First-principles data

[r²SCAN] MgNi6Ge6 [P6/mmm], (10-11) surface, 11.4 Å film: density of states within about 0.2 eV of the Fermi level = 0.460 states/eV per atom
[PBEsol] RhYPO [No. 129]: density of states within about 0.2 eV of the Fermi level = 0.475 states/eV per atom, shear modulus (Hill average) = 52.53 GPa, Young's modulus (Hill average) = 137.5 GPa, elastic constant C11 = 231.6 GPa, elastic constant C12 = 94.72 GPa, elastic constant C13 = 79.41 GPa
[r²SCAN+rVV10] montroydite (HgO) [Pnma] (remark: doubtful): lattice constant a = 6.642 Å [experimental value: a = 6.613, b = 5.521, c = 3.522 Å (diffraction, on the paper's own axes)]
[MACE-MPA-0 (machine-learned potential)] AuAgCs₈Br₆ [No. 71]: volume = 50.3 Å³ per atom
[r²SCAN+rVV10] ZnCrSF₅ [No. 1], neutral v(F) (site 8 of 10), 32-site supercell, all Δμ = 0 relative to the elemental phases (remark: doubtful: it includes the strain energy of another functional's geometry): defect formation energy = 2.65 eV
[r²SCAN] SnCuAg₂Se₄ [No. 121], neutral Ag(Sn), cell size N_atoms = 32: density of states within about 0.4 eV of the Fermi level = 0.564 states/eV per atom
[r²SCAN] AlNbZrC [No. 186]: lattice constant a = 3.193 Å, lattice constant c = 14.33 Å
[r²SCAN+rVV10] OsBr₄ [No. 65], Sb(Os), 1 in every 6 substituted: substitution energy = -1.36 eV
[r²SCAN+SOC] TaPt2 [Immm], (001) surface, 12.7 Å film: work function = 5.26 eV
[rVV10] SrPb2O2Cl2 [C2/m]: energy of formation = -1.89 eV per atom
[HSE06] Pb₄S₃Se [No. 65]: calculated widest gap near the Fermi level = 0.793 eV, calculated gap between filled and empty levels = 0.793 eV
[PBEsol] InY₃N₂ [No. 194], neutral Y(In), cell size N_atoms = 36: density of states within about 0.4 eV of the Fermi level = 0.500 states/eV per atom
[PBEsol] GaAl₂Ag₃S₆ [No. 157]: mean electronic relative permittivity = 8.860, long-wavelength refractive index (mean over directions) = 2.977
[r²SCAN] B2 ThSe, (1 1 0) face, film 20.4 angstroms in thickness: mean distance to the nearest neighbour = 3.140 Å, distance between the film's outermost nuclei = 18.12 Å, shortest distance between two atoms = 3.081 Å
[r²SCAN] InMgLi₂ [No. 225], (1 1 0) face, film 7.0 angstroms in thickness: work function = 3.74 eV
[DD-r²SCANH] V₂Ca₃O₈ [No. 12], Te(V), 1 in every 8 substituted: calculated gap between filled and empty levels = 3.438 eV, net spin moment of the cell = 1 μB, largest spin moment on one atom = 0.346 μB
[rVV10] NbMo3Se6Te2 [P1], Cl substituting for Se (site 1 of 6), 1 in 12 (remark: doubtful: it relaxed to a cell whose proportions differ from the given one's by over 8%): density of states within about 0.4 eV of the Fermi level = 0.554 states/eV per atom
[r²SCAN+SOC] GaCu₂LaGe [No. 129], (1 0 0) face, film 6.3 angstroms in thickness: work function = 3.66 eV
[PBEsol] VHfSi₂O₇ [No. 5], F(O) (site 1 of 4), 1 in every 21 substituted: net spin moment of the cell = 8 μB, largest spin moment on one atom = 2.269 μB
[HSE06] Al₂GaSc₃N₆ [No. 156], C(N) (site 6 of 6), 1 in every 18 substituted: substitution energy = 3.91 eV
[r²SCAN+D3(BJ)-ATM] Zn3Se2Te [I-4m2], S substituting for Se, 1 in 10: calculated widest gap near the Fermi level = 1.628 eV, calculated gap between filled and empty levels = 1.628 eV
[PBEsol] Hf5ZrN5 [C2/m], neutral N vacancy (site 1 of 3), 33-atom cell, from the pure elements: defect formation energy = 3.58 eV
[PBEsol] ScZr8, (10-10) film, about 7 Å thick ({11-20} on the underlying hexagonal axes), with Hf for the outermost Zr: density of states within about 0.2 eV of the Fermi level = 1.802 states/eV per atom
[vdW-DF2] BaCu2P2 [Cmme], As substituting for P (4-fold site), 1 in 12: density of states within about 0.4 eV of the Fermi level = 0.369 states/eV per atom
[r²SCAN] CoFe₃P₄ [No. 6], Pt(Co), 1 in every 4 substituted (remark: doubtful): substitution energy = 0.53 eV
[r²SCAN] Sn₂Ge₃Se₄Te [No. 8], (0 1 0) face, film 8.2 angstroms in thickness: calculated band gap = 0.84 eV
[r²SCAN] AgLiK₂Se₂ [No. 115]: bulk modulus = 30 GPa
[PBEsol] AgVO3 [Im-3]: calculated band gap = 0.00 eV
[HLE16] SrGeP2O8 [C2/m], Sn substituting for P, 1 in 8: calculated widest gap near the Fermi level = 3.268 eV, calculated gap between filled and empty levels = 0.861 eV
[PBEsol] In₃Hf₅ [No. 123], (1 1 0) face, film 10.9 angstroms in thickness: work function = 4.02 eV
[PBEsol] AlPt₃ [No. 140], Pd(Al), 12.5% Pd substitution: density of states within about 0.4 eV of the Fermi level = 0.743 states/eV per atom
[MACE-MPA-0 (machine-learned potential)] LuCuO2 [P63/mmc], Hf substituting for Lu, 1 in 8: substitution energy = 0.07 eV